Cu2CoSnS4 (I-42m): calculated and measured properties

Density. Experiment gives 4.577 g/cm³ (tetragonal, calculated from lattice parameters, X-ray) and 4.56 g/cm³ (tetragonal, calculated from lattice parameters, X-ray). Calculations give 4.556 g/cm³ with PBE and 4.63 g/cm³ with r2SCAN.

Mean speed of sound. In the lab it is 2.562 km/s (polycrystal, 97% dense, ultrasonic). Calculations give 2.97 km/s with r2SCAN.

Longitudinal speed of sound. Experiment gives 4.398 km/s (stannite, ceramic, 97% dense, 300 K, ultrasonic). Calculations give 5.12 km/s with r2SCAN.

Lattice constant c. Measurements give 10.805 Å (stannite, 300 K), 10.789 Å (X-ray powder diffraction), 10.818 Å (tetragonal) and 10.796 Å (stannite, powder XRD). Calculations give 10.95 Å with LAK, 11.11 Å with vdW-DF2, 10.88 Å with HSE06, 10.73 Å with PBE, 10.72 Å with r2SCAN, 10.86 Å with PBE+U, 10.55 Å with AM05, 10.62 Å with vdW-DF3-opt2, 10.73 Å with MS2, 10.63 Å with optB86b-vdW, 10.35 Å with LDA, 10.88 Å with PBE0, 10.49 Å with PBEsol and 10.78 Å with rVV10.

Lattice thermal conductivity at 300 K. In the lab it is 4.2 W/(m K) (thermal conductivity, polycrystal, 97% dense, 298 K, laser flash with Dulong-Petit heat capacity). Calculations give 10 W/(m K) with r2SCAN.

Transverse speed of sound. Experiment gives 2.289 km/s (stannite, ceramic, 97% dense, 300 K, ultrasonic). Calculations give 2.65 km/s with r2SCAN.

Young's modulus. Measurements give 58.9 GPa (polycrystal, 97% dense, from ultrasonic speeds of sound). Calculations give 86 GPa with r2SCAN.

Poisson's ratio. Experiment gives 0.31 (stannite, ceramic, 300 K, ultrasonic). Calculations give 0.32 with r2SCAN.